Calculated properties

| formula | method | formation energy [eV per atom] | observed |
|---|---|---|---|
| MgZn2-type GdRu2 | r²SCANh | -0.27 | formation enthalpy = -65.1 kJ/mol (powder, direct synthesis calorimetry) |